We ran DFT-PBEsol on intermetallic BaAl4(100) [I4/mmm, no. 139] (6.8 Å thick film) and found that its mean nearest-neighbour (NN) spacing is 2.850 Å, its film thickness measured between the outermost atomic centers is 4.809 Å and its minimum interatomic distance is 2.663 Å.
When a two-dimensional (2D) nanosheet of tantalum sulfide TaS2 is calculated with optB88-vdW, the electron work function is 6.19 eV.
We ran DFT-r2SCAN on Sn4S5Se3 [R3m, no. 160] and found that its cell length a is 7.494 Å, its length of lattice vector c is 18.53 Å, its crystallographic density D_x is 4.821 g/cc, its mean nearest-neighbour (NN) spacing is 2.614 Å and its average distance from Se to its 3 nearest neighbors is 2.706 Å.
We ran RPBE on B20 AuBe and found that its N(E) within ~0.2 eV of E_F is 0.223 states/eV per atom.
We ran SevenNet-0+D3(BJ) (machine-learned potential) on BPS4(100) [I-4, no. 82] (10.6 Å thick film) and found that its surface energy σ is 0.57 J/m^2.
We ran DFT-PBEsol on intermetallic AgCu4Al5 [Cm, no. 8] and found that its cell length a is 12.19 Å, its b lattice parameter is 4.098 Å and its length of lattice vector c is 6.951 Å.
When a N_O center in tetragonal rutile SnO2 (1/16 substitution) is calculated with MACE-MPA-0 (machine-learned potential), the substitution energy E_sub is 4.42 eV.
We ran HSE06@PBE on the (11-20) surface of aluminum oxide Al2O3 [R3m, no. 160] (4.5 Å thick film) and found that its ionization energy is 7.75 eV.
We ran PBE+D3(BJ) on a Sb_Se center in a sheet of Al2SeS (1/9 substitution) (remark: doubtful) and found that its electron work function is 5.34 eV.
When a neutral Na_i center in Na6SbBi [P-6m2, no. 187] (24-site supercell, all Δμ = 0 relative to the elemental phases) is calculated with rVV10 (remark: doubtful: it includes the strain energy of another functional's geometry), the defect formation enthalpy ΔH_f is 0.60 eV.
When Al4P2AsSb(010) [Cm, no. 8] (6.1 Å thick film) is calculated with r²SCAN+rVV10, the ionization energy is 5.49 eV.
We ran DFT-PBEsol on Cs2CdSeSO6 [R3m] and found that its calculated E_g is 3.29 eV.
We ran DFT-r2SCAN on intermetallic YNb2V4Sn6 [C222, no. 21] and found that its volume is 19.5 Å3/atom.
Experiment gives BP (F-43m) a smallest direct gap of 4.25 eV (film, photo- and electroreflectance). When wurtzite BP(10-10) (11.1 Å thick film) is calculated with DFT-PBE, the calculated minimum direct energy gap is 1.521 eV.
When the (11-20) surface of tungsten molybdenum nitride WMoN2 [P3m1, no. 156] (4.3 Å thick film) is calculated with DFT-r2SCAN, the N(E) within ~0.2 eV of E_F is 0.418 states/eV per atom.
We ran DFT-PBEsol on intermetallic In3Sn [Fm-3m, no. 225] and found that its ΔE_f is 0.00 eV per atom.
When a sheet of GeS is calculated with DFT-PBE, the conduction band minimum below the vacuum level is 3.31 eV.
When the (001) surface of B19 TiPd [Pmma] (9.8 Å film) is calculated with optB86b-vdW, the calculated E_g is 0.00 eV.
When a two-dimensional (2D) nanosheet of BiSbTe3 is calculated with rSCAN, the conduction band minimum below the vacuum level is 4.43 eV.
We ran DFT-PBEsol on LaRu2P2 [I4/mmm] and found that its N(E) within ~0.2 eV of E_F is 0.494 states/eV per atom.
When a Pb_Hg center (8-fold site) in lithium magnesium mercury germanide Li4MgHg2Ge [R3m, no. 160] (1/8 substitution) is calculated with SevenNet-l3i5 (machine-learned potential), the substitution energy E_sub is 0.34 eV.
We ran HSE06@PBE on the cesium tin iodide Cs2SnI6 [Fm-3m, no. 225] and found that its calculated minimum direct energy gap is 0.962 eV.
As measured, EuO (Fm-3m) has a saturation moment per atom of 3.45 μB. When rock salt EuO is calculated with DFT-r2SCAN, the net spin moment is 3.48 μB per atom.
When SrCu2O3 [Pmmn] is calculated with AM05, the N(E) within ~0.4 eV of E_F is 0.314 states/eV per atom.
We ran DFT-PBEsol on the scandium indium gallium oxide ScInGa2O6 [R3, no. 146] (remark: doubtful) and found that its hole effective mass (harmonic mean over directions) is 1.803 m0.
We ran DFT-r2SCAN on a neutral V_Ge center (site 4 of 5) in SnGe5N8 [Pm, no. 6] (28-site supercell, all Δμ = 0 relative to the elemental phases) and found that its defect formation enthalpy ΔH_f is 8.89 eV.
We ran DFT-PBE on a neutral O_i center in magnesium cadmium tin oxide MgCdSn2O6 [R3, no. 146] (40-site supercell, all Δμ = 0 relative to the elemental phases) and found that its defect formation enthalpy ΔH_f is 1.76 eV.
We ran DFT-PBE on intermetallic Au2CuSn3 [P6_3/mmc, no. 194] and found that its N(E) within ~0.4 eV of E_F is 0.339 states/eV per atom.
When a Sb_Ge center (site 2 of 3) in tin germanide SnGe3 [P-3m1, no. 164] (1/24 substitution) is calculated with MACE-MPA-0 (machine-learned potential), the substitution energy E_sub is 0.29 eV.
As measured, bulk RbBr (Fm-3m) has an optical gap of 6.6 eV (lowest absorption peak). When B1 RbBr(110) (7.4 Å thick film) is calculated with PBE0@PBE, the calculated E_g is 5.39 eV.
We ran DFT-PBE on the (110) surface of rock-salt TiN [Fm-3m] (8.9 Å film) and found that its DOS(E_F) is 0.375 states/eV per atom.
We ran GLLB-SC on Hf2SnGeSi2N8 [Pm, no. 6] and found that its calculated E_g is 3.16 eV.